{"formula": "C3 N6 Y2", "sg": "C2/m, no. 12", "xc": "HSE06", "a [Å]": 14.30, "unit cell dimension b [Å]": 3.792, "c [Å]": 5.202}
{"formula": "Al3 Ga1 In3 P7", "sg": "R3m, no. 160", "case": "Hg_In (site 1 of 3), 1/9 substitution", "xc": "r²SCAN", "a [Å]": 3.984, "c [Å]": 69.00, "doped-site bond distance d_avg, averaged over the 4 nearest neighbours [Å]": 2.520, "ΔV_atom/V_atom [%]": -0.320}
{"formula": "Cu2 Mn1 S4 Sb1", "sg": "I-42m, no. 121", "xc": "r²SCAN", "a [Å]": 5.538, "c [Å]": 10.83}
{"formula": "Ag4 Zn1", "sg": "C2/m, no. 12", "case": "Li_Ag (next to 8 Ag and 4 Zn), 1/28 substitution", "xc": "r²SCAN", "a [Å]": 4.854, "unit cell dimension b [Å]": 14.65, "c [Å]": 2.907, "doped-site bond distance d_avg, averaged over the 12 nearest neighbours [Å]": 2.833, "ΔV_atom/V_atom [%]": -0.449}
{"formula": "Hf2 S5 Se1 Sn1", "case": "nanosheet", "xc": "r²SCAN", "a [Å]": 3.677, "unit cell dimension b [Å]": 19.20, "thickness d from the bottommost to the topmost atom [Å]": 3.205}
{"formula": "Pt1 Sm1 Sn1", "sg": "P-62m, no. 189", "xc": "PBEsol", "a [Å]": 7.455, "c [Å]": 4.130, "lab value": "a = 7.501, c = 4.076 Å (Guinier X-ray powder diffraction)"}
{"formula": "PbSe2", "sg": "Pa-3", "xc": "r²SCAN", "a [Å]": 7.227}
{"formula": "IrRh2NiAl4", "sg": "Amm2", "xc": "r²SCAN", "a [Å]": 4.210, "unit cell dimension b [Å]": 5.855, "c [Å]": 8.435, "ρ [g/cm³]": 9.018, "average nearest-neighbor distance ⟨dNN⟩ [Å]": 2.551, "average distance between Ir and its 8 nearest neighbours [Å]": 2.569}
{"formula": "Ta2W3", "sg": "R-3m", "xc": "r²SCAN", "a [Å]": 4.526, "c [Å]": 14.05, "ρ [g/cm³]": 18.25, "average nearest-neighbor distance ⟨dNN⟩ [Å]": 2.750, "shortest interatomic distance d_min [Å]": 2.738}
{"formula": "Mo4 Ta4 W3", "sg": "C2/m, no. 12", "xc": "r²SCAN", "a [Å]": 28.71, "unit cell dimension b [Å]": 4.510, "c [Å]": 2.798}
{"formula": "Cd2 Hg1 Te4 Zn1", "sg": "P-42m, no. 111", "xc": "r²SCAN", "a [Å]": 6.447, "c [Å]": 6.452}
{"formula": "In4 Pd1 Sr1", "sg": "P2_1/m, no. 11", "case": "Y_Sr, 1/4 substitution", "xc": "r²SCAN", "a [Å]": 4.546, "unit cell dimension b [Å]": 7.520, "c [Å]": 8.802, "doped-site bond distance d_avg, averaged over the 17 nearest neighbours [Å]": 3.580, "ΔV_atom/V_atom [%]": -2.048}
{"formula": "Co1 Cu1 O3", "sg": "R-3, no. 148", "xc": "PBEsol", "a [Å]": 4.826, "c [Å]": 13.28, "ρ [g/cm³]": 6.342, "average nearest-neighbor distance ⟨dNN⟩ [Å]": 1.869, "shortest interatomic distance d_min [Å]": 1.850}
{"formula": "Ga4TeSeS2", "case": "Sb substituting for Se in a sheet, 1 in 4", "xc": "r²SCAN", "a [Å]": 3.809, "unit cell dimension b [Å]": 6.552, "thickness d from the bottommost to the topmost atom [Å]": 5.100, "doped-site bond distance d_avg, averaged over the 3 nearest neighbours [Å]": 2.596, "areal strain based on area per atom [%]": 2.049}
{"formula": "As5 La8 P1", "sg": "I-4, no. 82", "xc": "r²SCAN", "a [Å]": 9.179, "c [Å]": 9.231}
{"formula": "I6 Mn2 Pb1", "sg": "C2/m, no. 12", "xc": "r²SCAN+D3(BJ)", "a [Å]": 18.36, "unit cell dimension b [Å]": 4.240, "c [Å]": 8.775}
{"formula": "Se10 Sn4 Ta1", "sg": "P-3m1, no. 164", "xc": "r²SCAN+D3(BJ)", "a [Å]": 3.760, "c [Å]": 31.17}
{"formula": "ScRh2Si2", "sg": "I4/mmm", "xc": "r²SCAN", "a [Å]": 3.973, "c [Å]": 9.768, "ρ [g/cm³]": 6.613, "average nearest-neighbor distance ⟨dNN⟩ [Å]": 2.487, "shortest interatomic distance d_min [Å]": 2.336}
{"formula": "K2 Se5", "sg": "C2/m, no. 12", "xc": "HSE06", "a [Å]": 10.62, "unit cell dimension b [Å]": 8.397, "c [Å]": 5.137, "ρ [g/cm³]": 3.776, "average nearest-neighbor distance ⟨dNN⟩ [Å]": 2.684, "conventional-cell β [deg]": 114.7}
{"formula": "Cr1 O4 Sr1", "sg": "I4_1/a, no. 88", "xc": "HSE06", "a [Å]": 5.195, "c [Å]": 12.39, "ρ [g/cm³]": 4.043, "average nearest-neighbor distance ⟨dNN⟩ [Å]": 1.795, "shortest interatomic distance d_min [Å]": 1.628, "lab value": "Cr1 O4 Sr1 (monoclinic, P21/c): density = 3.895 g/cm³ (288 K)"}
{"formula": "Sb3 Sn4 Te1", "sg": "Cmmm, no. 65", "case": "Se_Te, 1/4 substitution", "xc": "r²SCAN", "a [Å]": 8.735, "unit cell dimension b [Å]": 12.35, "c [Å]": 4.335, "doped-site bond distance d_avg, averaged over the 6 nearest neighbours [Å]": 3.049, "ΔV_atom/V_atom [%]": -0.989}
{"formula": "Cu4 Nb5 Si4", "sg": "I4/m, no. 87", "case": "Au_Cu, 12.5% Au substitution", "xc": "r²SCAN", "a [Å]": 10.24, "c [Å]": 3.615, "doped-site bond distance d_avg, averaged over the 12 nearest neighbours [Å]": 2.721, "ΔV_atom/V_atom [%]": 1.839}
{"formula": "Ag1 Ca2 Pd3 Sb4", "sg": "C222, no. 21", "case": "Co_Pd (5-fold site), 1/9 substitution", "xc": "r²SCAN", "a [Å]": 6.392, "unit cell dimension b [Å]": 6.408, "c [Å]": 11.11, "doped-site bond distance d_avg, averaged over the 5 nearest neighbours [Å]": 2.503, "ΔV_atom/V_atom [%]": -1.395}
{"formula": "CsLi2YBr6", "sg": "P1", "xc": "HSE06", "a [Å]": 7.408, "unit cell dimension b [Å]": 7.790, "c [Å]": 7.950}